Simulation summary

cubic CoAuAgIn (space group #216)
functional: r2SCAN
remark: not the ground state
formation energy: 0.09 eV per atom

monoclinic C6HCl2N3O6 (space group #5), at a pressure of 1.5 GPa
functional: GW (G₀W₀@r2SCAN)
computed smallest direct gap: 5.222 eV

orthorhombic SrCuO2 (space group #65)
functional: SevenNet-l3i5 (machine-learned potential)
remark: without LO-TO splitting
highest zone-center phonon: 494 cm⁻¹
measured: SrCuO2 (Cmcm): highest zone-centre phonon 580 cm⁻¹ (single crystal, polarized far-infrared reflectivity fit)

tetragonal NbRh2Zn (space group #139)
functional: PET-OMat-S (machine-learned potential)
shear modulus (Hill average): 70.01 GPa
Young's modulus (Hill average): 188.4 GPa
elastic constant C11: 256.1 GPa
elastic constant C12: 160.7 GPa
elastic constant C13: 184.0 GPa
elastic constant C33: 264.8 GPa

monoclinic CaSeO3 (space group #14), +1.5% biaxial strain parallel to (010), zero out-of-plane strain
functional: r2SCAN
electron effective mass: 1.34 electron masses

CH6N4O4 (space group P21/c), at 2 GPa
functional: DD-r2SCANH
remark: doubtful: the step to a band edge, which was taken from another method's bands, may not hold here
computed band gap: 5.14 eV

Si3Sb4 (space group P-43m)
functional: WC
formation energy: 0.20 eV per atom

hexagonal HfSe2 (space group #194)
functional: rev-vdW-DF2
formation energy: -1.17 eV per atom

Ru6Pd5Ni (space group Immm)
functional: PET-OMat-S (machine-learned potential)
shear modulus (Hill average): 111.2 GPa
Young's modulus (Hill average): 287.4 GPa
Poisson's ratio (Hill average): 0.292
longitudinal speed of sound in a polycrystal: 5.678 km/s
transverse speed of sound in a polycrystal: 3.077 km/s
elastic Debye temperature: 423.1 K

orthorhombic MgTiO3 (space group #63)
functional: r2SCAN
density: 4.135 g/cm³
mean distance to the nearest neighbour: 1.976 Å
lattice constant a: 2.867 Å
lattice constant b: 9.365 Å
lattice constant c: 7.188 Å
mean distance from the Ti site to its 6 nearest neighbours: 1.966 Å
measured: MgTiO3 (rhombohedral, R-3): density 3.84 g/cm³

Ni6AgAl2 (space group Fmmm), on the lattice of Pd6AgAl2
functional: r2SCAN
density of states within about 0.2 eV of the Fermi level: 1.107 states/eV per atom

monoclinic Sb2AsS2 (space group #12), biaxial ε∥ = +4.5%, (100) plane
functional: LDA
computed band gap: 0.39 eV

α-quartz SiO2 (space group #154), applied [0001]–[11-20] shear of +3%
functional: r2SCAN
computed smallest direct gap: 6.864 eV
measured: unstrained SiO2 (P42/mnm): optical gap 8.75 eV (single crystal, 290 K, optical absorption threshold)

monoclinic Ti3Pt5 (space group #10)
functional: HSE06
density of states within about 0.4 eV of the Fermi level: 0.485 states/eV per atom
largest spin moment on one atom: 0.684 μB

monoclinic C3H9ClPb (space group #11), at a pressure of 4 GPa
functional: HSE06+D3
electron effective mass: 0.72 electron masses

4H-GeC, ε_[0001] = -1.5%, uniaxial
functional: r2SCAN+D3(BJ)-ATM
static dielectric constant: 10.4

monoclinic ScAuGa (space group #12)
functional: r2SCAN
formation energy: -0.78 eV per atom

Tl2Ni3Se4 (space group Fmmm), +3.6% shear strain between [010] and [100]
functional: LAK
computed smallest direct gap: 0.514 eV

trigonal MgCdS2 (space group #156), biaxial ε∥ = +1%, (10-10) plane
functional: PBEsol
electron effective mass: 0.19 electron masses

monoclinic GeH3BCl5NSi (space group #11), at a pressure of 3 GPa
functional: HSE12
computed band gap: 6.41 eV

tetragonal AgBGeS4 (space group #82)
functional: PET-MAD-S 1.6 (machine-learned potential)
bulk modulus: 54 GPa

monoclinic SbAl7P2As6 (space group #6)
functional: HSE06
computed band gap: 0.42 eV

orthorhombic Ag2SnSe2Te (space group #36)
functional: GAM
volume: 33.2 Å³ per atom

Cs2LiCrBr6 (space group P-3m1), spins parallel
functional: PBEsol
volume: 30.4 Å³ per atom